At the PET-MAD-S 1.6 (machine-learned potential) level, KRbSe2O8F2 (P1) (-3% biaxial strain in the (010) plane) shows a V/N of 16 Å³/atom.
According to r2SCAN meta-GGA, K3TaSe4 (I-42m, No. 121) has a V/N of 42 Å³/atom.
According to DFT (PBEsol), Mg2GdAu (I4/mmm, No. 139) has a V/N of 20 Å³/atom.
At the DFT (PBEsol) level, ordered Hg0.2Zn0.4Cd0.4S0.2Te0.8 (P1, No. 1) (P1 order with 56% unlike pairs) shows a V/N of 29 Å³/atom.
According to r2SCAN+D3(BJ), HfSn4Se10 (P-3m1) has a V/N of 26 Å³/atom.
At the r2SCAN meta-GGA level, In2GeS (Pmn21) shows a V/N of 28 Å³/atom.
According to DFT (PBEsol), GaAl4As5 (I-4m2) (+2% uniaxial strain along [110]) has a V/N of 23 Å³/atom.
At the PET-OMat-S (machine-learned potential) level, MnFe4Pd2Ni (P4/mmm, No. 123) (-1.2% uniaxial strain along [100]) shows a V/N of 12 Å³/atom.
According to r2SCAN+D3(BJ), ordered Ga0.5Al0.5N (P63mc, No. 186) has a V/N of 10 Å³/atom.
According to optPBE-vdW, SrZnBiH (P3m1) has a V/N of 23 Å³/atom.
Measurements on FeCo2Ga (Fm-3m) at ambient pressure find a volume of 11.80 Å³/atom (diffraction). According to SevenNet-0 (machine-learned potential), FeCo2Ga (Fm-3m, No. 225) (at 3 GPa) has a V/N of 12 Å³/atom.
According to r2SCAN meta-GGA, HfZrN2 (R-3m) has a V/N of 12 Å³/atom.
According to r2SCAN meta-GGA, Ir8Te5S7 (P1) (-1.2% biaxial strain in the (001) plane) has a V/N of 19 Å³/atom.
At the PET-OMat-S (machine-learned potential) level, PbMnMgF6 (P312, No. 149) shows a V/N of 15 Å³/atom.
At the DFT-LDA level, SrMgLiSi2 (P42/mmc, No. 131) shows a V/N of 21 Å³/atom.
At the r2SCAN meta-GGA level, TiTa2VC4 (R3m) shows a V/N of 10 Å³/atom.